Zr2Mo3WO16 (space group P1), -0.5% biaxial strain in the (001) plane / r²SCAN / atomic volume 13.0 Å3/atom
BaRhO6I (space group P312), at 5 GPa / HSE06 (remark: doubtful: two programs disagree under PBEsol) / atomic volume 14.4 Å3/atom
RhCu (space group Pm-3m) / r²SCAN / atomic volume 12.8 Å3/atom
TiNiCu<sub>2</sub> (space group P2<sub>1</sub>/m), -1% equibiaxial strain in (001) / PET-OMAD-S (machine-learned potential) / atomic volume 12.1 Å3/atom
VRh8 (space group I4/mmm) / HISS / atomic volume 13.3 Å3/atom
LiLa2FeO6 (space group R-3) / LDA+U (remark: not the ground state) / atomic volume 10.6 Å3/atom
BaCdPt (space group P4/nmm) / PBEsol / atomic volume 26.1 Å3/atom
chalcopyrite CdSiAs2 (space group I-42d), -1% uniaxial strain along [001] / PBEsol / atomic volume 23.6 Å3/atom
C10H10Cl2HgN6O2 (space group P-1), at 1 GPa / optPBE-vdW / atomic volume 10.7 Å3/atom; vs experiment: C10H10Cl2HgN6O2 (P-1) at ambient pressure: volume = 11.54 Å³/atom (298 K, diffraction)
CuAl<sub>8</sub> (space group I4/mmm) / PBEsol / atomic volume 15.6 Å3/atom
Sc<sub>2</sub>GeO<sub>4</sub> (space group R-3m), under 3 GPa / PET-MAD-S 1.6 (machine-learned potential) / atomic volume 12.4 Å3/atom
YBi (space group Pm-3m) / LDA / atomic volume 27.1 Å3/atom